DFT results

MACE-MPA-0 (machine-learned potential) gives hexagonal perovskite barium nickel trioxide (under biaxial strain of +0.75% in the (10-10) plane) an atomic volume of 13.8 Å³/atom. In the lab, unstrained BaNiO3 (P63/mmc) shows a volume of 13.20 Å³/atom (diffraction).
TPSS predicts that tetragonal RhAl (rhodium aluminide) (P42/mmc) has an atomic volume of 14.1 Å³/atom.
optB86b-vdW gives orthorhombic NiCuAl (Imm2) an atomic volume of 12.0 Å³/atom.
OFR2 gives tetragonal Ti2Pt2Ni2InAl (P-4m2) (under uniaxial strain of -0.5% in the [001] direction) an atomic volume of 14.5 Å³/atom.
GGA-PBEsol predicts that hexagonal KBeAs (P-6m2) has an atomic volume of 22.2 Å³/atom.
r²SCAN+SOC predicts that SrCa2Au3 (P4/mmm) has an atomic volume of 24.5 Å³/atom.
GGA-PBEsol predicts that Cr3Si (Pm-3n) (-1% biaxial strain in the (111) plane) has an atomic volume of 11.0 Å³/atom. In the lab, unstrained Cr3Si (Pm-3n) shows a volume of 11.81 Å³/atom (diffraction).
PET-OMat-S (machine-learned potential) gives monoclinic CoPt3 (C2/m) (under biaxial strain of +3.6% in the (001) plane) an atomic volume of 15.1 Å³/atom. When unstrained CoPt3 (Pm-3m) is measured, the volume is 14.06 Å³/atom (diffraction).
HSE06+D3(BJ) predicts that monoclinic HfSn2Se4Te2 (C2/m) (remark: doubtful: it relaxed to a cell whose proportions differ from the given one's by over 8%) has an atomic volume of 26.1 Å³/atom.
LC-ωPBE predicts that trigonal In2Al2AsSb3 (P3m1) has an atomic volume of 28.9 Å³/atom.
PET-MAD-S 1.6 (machine-learned potential) predicts that orthorhombic In2Ga4AlP7 (Imm2) (under uniaxial strain of +1% in the [100] direction) has an atomic volume of 21.9 Å³/atom.
vdW-DF2 gives rhombohedral Sr2RhAl (R3m) an atomic volume of 34.1 Å³/atom.
HSE gives rhombohedral MgBeZn2Te4 (R3m) (under biaxial strain of -0.8% in the (10-10) plane) an atomic volume of 28.2 Å³/atom.
N12 predicts that monoclinic NbTi3C2 (Pm) has an atomic volume of 12.9 Å³/atom.
GGA-PBEsol predicts that tetragonal NbPdSi (I4mm) has an atomic volume of 14.7 Å³/atom.
TM predicts that sulvanite-type Cu3VTe4 (P-43m) has an atomic volume of 24.3 Å³/atom.
PET-MAD-S 1.6 (machine-learned potential) gives cubic RbNaS (F-43m) an atomic volume of 32.2 Å³/atom. As measured, RbNaS (P4/nmm) has a volume of 27.78 Å³/atom (diffraction).
HSE gives trigonal La3As2Bi (P-3m1) an atomic volume of 31.7 Å³/atom.
PET-MAD-S 1.6 (machine-learned potential) gives triclinic In2AlGaSe4 (P1) (under biaxial strain of -0.8% in the (001) plane) an atomic volume of 27.6 Å³/atom.
MACE-MPA-0+D3(BJ) (machine-learned potential) predicts that tetragonal AgHg2InS4 (I-42m) has an atomic volume of 25.3 Å³/atom.
SG4 gives Ga6AlAsSb6 (Imm2) (-0.5% uniaxial strain along [100]) an atomic volume of 27.5 Å³/atom.
GGA-PBEsol gives V3TiC4 (Cmmm) an atomic volume of 9.0 Å³/atom.
GGA-PBEsol gives Cs2PbClBr5 (I4mm) an atomic volume of 35.1 Å³/atom.
DFT-LDA predicts that hexagonal Ni3Ge (P63/mmc) (under uniaxial strain of +2.4% in the [1-100] direction) has an atomic volume of 10.7 Å³/atom.
r²SCAN gives orthorhombic Ge7C3 (Imm2) an atomic volume of 15.8 Å³/atom.
r²SCAN+D3(BJ)-ATM gives BeZn3O4 (I-42m) (at 5 GPa) an atomic volume of 10.0 Å³/atom.
GFN1-xTB (tight binding) predicts that orthorhombic ordered Si0.375Ge0.625 (Amm2) has an atomic volume of 23.4 Å³/atom.
TM predicts that hexagonal RuB (ruthenium monoboride) (P-6m2) has an atomic volume of 10.0 Å³/atom.
HSE predicts that tetragonal V4NbC4 (I4/m) has an atomic volume of 10.1 Å³/atom.
HSE gives rhombohedral ScV3O6 (R3) an atomic volume of 10.5 Å³/atom.
r²SCAN gives monoclinic Ga2AlPTe3 (Cm) an atomic volume of 27.9 Å³/atom.
r²SCAN+D3(BJ) gives rhombohedral GaSF (R3m) (under 2 GPa pressure) an atomic volume of 18.0 Å³/atom.